Computed values

rhombohedral Au2Ni3Sn2 (space group R-3m) / MACE-MPA-0 (machine-learned potential) / G_VRH 30.03 GPa / polycrystalline Young's modulus (Hill) 83.45 GPa / elastic stiffness constant C11 188.8 GPa / elastic stiffness constant C12 129.1 GPa / elastic stiffness constant C13 79.72 GPa / elastic stiffness constant C33 186.0 GPa
orthorhombic Sn3ZnO4 (space group Amm2), -3% biaxial strain in the (001) plane / HSE06+D3 / first-shell Zn bond distance (max.) 2.009 angstrom / out-of-plane strain normal to (001) 1.059 %
Zn2PN3 (space group Cmc21) / r2SCAN / cell length a 9.329 angstrom / cell parameter along the b axis 5.448 angstrom / c 4.931 angstrom / density ρ 5.400 g/cm3 / mean nearest-neighbor separation 1.756 angstrom / mean P–neighbor distance (4 nearest neighbors) 1.661 angstrom [expt.: a = 9.418, b = 5.44, c = 4.948 Å (powder X-ray diffraction, on the paper's own axes)]
trigonal Ti3S5Se (space group P3m1) / rVV10 / lowest zone-center optical phonon frequency (negative if imaginary) 22.35 cm-1
B2 CoFe (space group Pm-3m), -2% biaxial strain in the (111) plane / LAK / mean density of states in a window of roughly ±0.2 eV centred on E_F 0.308 states/eV per atom / average v_F 7.035 10⁵ m/s / spin polarization near the Fermi level -20.61 % / largest single-site spin moment (m_max) 3.063 μB [expt.: unstrained CoFe (ordered CsCl type, Pm-3m): ordered moment = 3.05 μB (for Fe, approximate)]
trigonal ZrTi4NbN6 (space group P3m1) / PET-OMAD-S (machine-learned potential) / bulk modulus B 262 GPa
orthorhombic BrCl (space group Cmcm), -1% biaxial strain in the (100) plane / PBEsol+D4 (remark: doubtful: it relaxed to a cell whose proportions differ from the given one's by over 8%) / strain energy per atom 0.621 meV atom⁻¹ / average in-plane normal stress (+ tensile, − compressive) -0.355 GPa
orthorhombic Al3P2As (space group Imm2), +1.6% biaxial strain in the (001) plane / PET-OMAD-S (machine-learned potential) / isotropic average of the lattice thermal conductivity tensor at room temperature 37.53 W/mK / isotopically pure lattice thermal conductivity κ_pure at room temperature, averaged over x, y and z 37.53 W/mK
zinc-blende GaAs (space group F-43m), +2.4% uniaxial strain along [111] / LDA / strain energy per atom 5.335 meV atom⁻¹ / uniaxial normal stress (compression negative) 3.167 GPa
tetragonal Co2FePd5 (space group I4/mmm) / PBEsol+SOC / mean density of states in a window of roughly ±0.2 eV centred on E_F 0.991 states/eV per atom / largest single-site spin moment (m_max) 3.186 μB / largest magnitude of the atomic orbital moment μ_L 0.110 μB
monoclinic Ga2In2As2PSb (space group P2) / optPBE-vdW / cell volume per atom 27.7 Å^3/atom
Ag2HgSiSeTe3 (space group Cm) / HSE06 / formation energy -0.24 eV/atom